{"compound": "AlAsB2P2", "space_group": "P3m1, trigonal", "method": "GGA-PBE", "hole effective mass (harmonic mean over directions) [m_0]": 0.333, "shear modulus (VRH average) [GPa]": 85.39, "Young's modulus E in the Hill approximation [GPa]": 204.1, "elastic stiffness c11 [GPa]": 226.1, "elastic stiffness c12 [GPa]": 44.89}
{"compound": "BiIn", "space_group": "Immm, orthorhombic", "method": "r²SCAN", "V/N [Å³/atom]": 29.9, "measured": "BiIn (P4/nmm): volume = 29.88 Å³/atom (diffraction)"}
{"compound": "TaSi2C3", "space_group": "P3m1", "system": "(11-20) surface, 9.5 Å film", "method": "GGA-PBEsol", "mean nearest-neighbour distance [Å]": 1.878, "vertical distance between the film's topmost and bottommost nuclei [Å]": 8.187, "closest atom–atom distance [Å]": 1.782}
{"compound": "HgS3Se3Zn5", "space_group": "P3m1, trigonal", "system": "As-on-S substitution (AsS) (next to 3 Hg and 1 Zn), 1-in-9 replacement", "method": "GGA-PBE", "cell parameter a [Å]": 4.010, "cell parameter along the c axis [Å]": 19.90, "mean distance between the dopant and its 4 nearest neighbours [Å]": 2.521, "volumetric strain based on volume per atom [%]": 0.580}
{"compound": "SnGe5Se6", "space_group": "Pm", "system": "neutral Se vacancy (site 2 of 4), 24-atom cell, from the pure elements", "method": "PET-MAD-S 1.6 (machine-learned potential)", "defect formation enthalpy ΔH_f [eV]": 2.14}
{"compound": "ordered Hf0.5Ti0.5Si(010)", "space_group": "P21/m, monoclinic", "system": "t_film = 3.7 Å", "method": "GGA-PBEsol", "mean nearest-neighbour distance [Å]": 2.529, "vertical distance between the film's topmost and bottommost nuclei [Å]": 2.131, "closest atom–atom distance [Å]": 2.404}
{"compound": "GeMoSi", "space_group": "I4mm, tetragonal", "method": "GGA-PBEsol", "lowest q = 0 optical phonon frequency ν_opt (minus sign if imaginary) [1/cm]": 201.1}
{"compound": "ordered Mg0.5Zn0.5O", "space_group": "P3m1, trigonal", "method": "GGA-PBE", "computed largest eigenvalue gap in the neighborhood of the Fermi level [eV]": 1.458, "computed occupied-unoccupied gap [eV]": 1.458, "measured": "Mg0.5Zn0.5O (alloy): band gap = 4.5 eV (film, metastable solid solution)"}
{"compound": "ordered InSe0.5S0.5(100)", "space_group": "Pmn21, orthorhombic", "system": "t_film = 4.1 Å", "method": "PET-OMat-S+D3(BJ) (machine-learned potential)", "surface energy γ [J/m2]": 0.27}
{"compound": "HfPtS2Se2", "space_group": "Pm", "system": "sheet, 1 layer", "method": "PBE0@PBE", "computed E_g^dir [eV]": 2.381}
{"compound": "Zr2VCoH6", "space_group": "Amm2", "method": "GGA-PBE", "enthalpy of formation [eV per atom]": -0.33}
{"compound": "Ge4Si2Ta3(001)", "space_group": "C2, monoclinic", "system": "t_film = 20.0 Å", "method": "GGA-PBEsol", "surface energy γ [J/m2]": 2.29}
{"compound": "Mg2Ni3Ga", "space_group": "R-3m", "system": "neutral Ga vacancy, 24-atom cell, from the pure elements", "method": "GGA-PBEsol", "defect formation enthalpy ΔH_f [eV]": 2.80}
{"compound": "La3Sc", "space_group": "Imm2, orthorhombic", "method": "PET-OMat-S (machine-learned potential)", "compression modulus [GPa]": 27}
{"compound": "Se4SnZr", "system": "two-dimensional structure", "method": "r²SCAN", "CBM depth below vacuum [eV]": 6.20}
{"compound": "ordered Ge0.5Sn2.5N4", "space_group": "F-43m, cubic", "method": "PBE+D3", "computed largest eigenvalue gap in the neighborhood of the Fermi level [eV]": 0.401, "computed occupied-unoccupied gap [eV]": 0.401}